Simulation summary

## InGaN2 (P-4m2), +1% biaxial strain in the (001) plane
GW (G0W0@PBE) results
computed smallest direct gap: 0.891 eV
experiment: In0.5Ga0.5N (alloy, wurtzite, P63mc): band gap = 1.75 eV (film, 295 K, optical absorption)

## wurtzite aluminum arsenide, (0001) in-plane biaxial strain of -3%
PBE0 results
computed bandgap energy: 2.82 eV
experiment: unstrained AlAs (F-43m): band gap = 2.16 eV

## CoPtCu (I4mm)
DFT-r2SCAN results
DOS near EF (about ±0.2 eV): 0.550 states/eV per atom
avg. Fermi velocity vF: 4.584 10⁵ m/s
spin polarization near the Fermi level: -43.60 %
maximum local spin moment: 2.088 μB

## Sn2PtSSe5, freestanding sheet, +3% in-plane biaxial strain
DFT-r2SCAN results
remark: doubtful
IP: 6.25 eV

## CuSnO2, freestanding sheet
DFT-r2SCAN results
remark: doubtful
DOS near EF (about ±0.2 eV): 0.211 states/eV per atom

## ZrTaC2 (R-3m)
DFT-PBEsol results
crystallographic density Dx: 10.45 g cm⁻³
mean nearest-neighbour distance: 2.254 Å

## Nb2S5 (I4/mmm)
DFT-PBE results
DOS near EF (about ±0.2 eV): 0.458 states/eV per atom

## In3Ga3NAs5 (Pm), under uniaxial strain of -0.8% in the [001] direction
DFT (LDA) results
strain energy: 0.559 meV per atom
uniaxial stress (+ tensile, − compressive): -0.996 GPa